## 3R-WS2 (R3m, no. 160), freestanding sheet, number of layers: 1
SCAN results
theoretical bandgap energy: 1.97 eV
experimental value: WS2 (R3m): band gap 2.56 eV (film, 1 layer, UPS and inverse photoemission)

## FeCoNi (P2/m)
PBE results
atomic volume: 11.2 Å^3/atom

## monoclinic Rb4PdPtC4 (C2/m, no. 12)
PBE results
polycrystalline transverse sound velocity: 1.868 km s⁻¹
θ_D from elastic constants: 206.6 K

## cubic Au (Im-3m, no. 229), neutral O interstitial, 32 atoms per supercell
PBE results
density of electronic states g(E) within roughly 0.4 eV on either side of the Fermi level: 0.301 states/eV per atom

## rhombohedral Fe3Ni2 (R-3m, no. 166)
EAM (force field) results
remark: without LO-TO splitting
highest-frequency Γ mode without LO–TO splitting: 284 1/cm

## Hf2GeN4 (Imma)
PET-OMat-S+D3(BJ) (machine-learned potential) results
remark: doubtful: the cell and its end members may not have kept one structure
ΔE_mix vs. Fd-3m Ge3N4 and Fd-3m Hf3N4: 168.0 meV atom⁻¹

## monoclinic HfTaSe3Te (Pm, no. 6), neutral vacancy on the Se sublattice (site 3 of 6), supercell size: 24 atoms, reference: pure elements
PBE results
remark: doubtful: it includes the strain energy of another functional's geometry
defect formation enthalpy ΔH_f: 2.91 eV

## trigonal NiS (P-3m1, no. 164), neutral Ni interstitial, 36 atoms per supercell
LDA results
density of electronic states g(E) within roughly 0.4 eV on either side of the Fermi level: 0.694 states/eV per atom

## TiAgAl2 (P4/mmm)
PET-OMAD-S (machine-learned potential) results
VRH shear modulus G: 52.04 GPa
Young's modulus (Voigt–Reuss–Hill average): 134.1 GPa
second-order elastic constant C11: 183.7 GPa
second-order elastic constant C12: 48.61 GPa
second-order elastic constant C13: 88.88 GPa
second-order elastic constant C33: 132.7 GPa

## rhombohedral Y2AlGaO6 (R-3, no. 148)
PBE results
formation energy from the elements: -2.98 eV atom⁻¹

## orthorhombic GeSi3O8 (Cmmm, no. 65), neutral O interstitial, supercell size: 24 atoms, reference: pure elements
PBEsol results
remark: doubtful: it includes the strain energy of another functional's geometry
defect formation enthalpy ΔH_f: 4.06 eV

## La4AgAuCu2Se8 (P2)
PBEsol results
formation energy from the elements: -1.30 eV atom⁻¹

## yavapaiite-type BaGeP2O8 (C2/m), Cl substituting for O (4-fold site), 1 in 24
PBEsol results
remark: doubtful
ΔE_sub: 4.19 eV

## Mo2NbReS8, freestanding sheet
PBEsol results
mixing enthalpy ΔH_mix with respect to MoReS4 and MoNbS4 in the same 2D structure: -128.4 meV atom⁻¹

## (11-20)-oriented rhombohedral Al2PAs surface (R3m, no. 160), t_film = 7.9 Å
PBE results
surface energy: 0.77 J/m2

## (110)-oriented B3 AlP surface, t_film = 3.9 Å
PBEsol results
theoretical minimum direct band gap: 2.346 eV
experimental value: bulk AlP (zincblende, F-43m): smallest direct gap 3.62 eV (300 K, excitonic gap, photoluminescence)

## trigonal WSeS (P3m1, no. 156), Ta atom occupying a W lattice site (next to 6 S), 1-in-12 replacement
PBE+D3(BJ) results
unit-cell edge length a: 3.236 angstrom
c-axis lattice parameter: 18.44 angstrom
average distance from the dopant site to its 6 nearest neighbors: 2.447 angstrom
change in average atomic volume: 0.039 %

## (100)-oriented tetragonal TaZrN surface (P4/nmm, no. 129), t_film = 6.2 Å
PBEsol results
work function Φ: 3.86 eV

## (010)-oriented monoclinic Cs4NF surface (C2/m, no. 12), t_film = 6.8 Å
WC results
density of electronic states g(E) within roughly 0.2 eV on either side of the Fermi level: 0.849 states/eV per atom

## rhombohedral InGaPAs (R3m, no. 160), Cd atom occupying a Ga lattice site, dopant: Cd, 14.3%
PBE results
unit-cell edge length a: 4.150 angstrom
c-axis lattice parameter: 20.44 angstrom
average distance from the dopant site to its 4 nearest neighbors: 2.628 angstrom
change in average atomic volume: 1.266 %

## orthorhombic TaWN2 (Pmm2, no. 25), C atom occupying a N lattice site (next to 6 Ta), 1-in-12 replacement
r²SCAN results
ΔE_sub: 0.51 eV

## monoclinic ZnCd4S4Se (Cm, no. 8)
PET-MAD-S 1.6 (machine-learned potential) results
VRH shear modulus G: 18.04 GPa
Young's modulus (Voigt–Reuss–Hill average): 49.19 GPa
highest Gamma-point phonon wavenumber of the calculated cell: 306.0 1/cm
ΔE_mix vs. Imm2 Cd5S4Se and Imm2 Zn5S4Se: 8.924 meV atom⁻¹
Poisson's ratio (Hill): 0.363
polycrystalline P-wave velocity: 4.165 km s⁻¹

## B20 NiSi (P2_13, no. 198)
optB88-vdW results
density of electronic states g(E) within roughly 0.2 eV on either side of the Fermi level: 0.324 states/eV per atom

## BiSbSeTe2 (C2/m), sheet, 2 layers
rev-vdW-DF2 results
theoretical bandgap energy: 0.45 eV

## Ti3CN2 (C2/c)
PBE results
remark: doubtful: it includes the strain energy of another functional's geometry
formation energy from the elements: -1.64 eV atom⁻¹

## rhombohedral Zn2SnGeO6 (R3, no. 146), neutral vacancy on the Sn sublattice, supercell size: 40 atoms, reference: pure elements
MACE-MPA-0 (machine-learned potential) results
defect formation enthalpy ΔH_f: 8.28 eV

## hexagonal Hf3As2S3 (P-62m, no. 189), neutral vacancy on the As sublattice, 24 atoms per supercell
r²SCAN results
density of electronic states g(E) within roughly 0.4 eV on either side of the Fermi level: 0.202 states/eV per atom

## tetragonal Cs2TiBrICl4 (I4mm, no. 107)
PET-MAD-S 1.6+D3(BJ) (machine-learned potential) results
bulk elastic modulus: 15 GPa

## 2H-MoTe2 (P6_3/mmc, no. 194), freestanding sheet, number of layers: 1
HSE06@PBE results
valence band maximum below the vacuum level: 4.97 eV
experimental value: MoTe2 (P63/mmc): ionisation energy 4.9 eV ((0001) face, photoemission)

## Nb2Si3C5 (Imm2)
PBEsol results
theoretical bandgap energy: 0.00 eV

## (010)-oriented monoclinic Ge2STe surface (Cm, no. 8), t_film = 17.9 Å
HSE03 results
remark: doubtful: the cells may differ in a second way, such as a distortion that only some of them made, so their differences needn't come from the stated change
theoretical bandgap energy: 0.80 eV

## rhombohedral PbSnSSe (R3m, no. 160)
MACE-MPA-0 (machine-learned potential) results
second-order elastic constant C44: 27.68 GPa
Poisson's ratio (Hill): 0.313
polycrystalline P-wave velocity: 3.281 km s⁻¹
polycrystalline transverse sound velocity: 1.713 km s⁻¹
θ_D from elastic constants: 188.8 K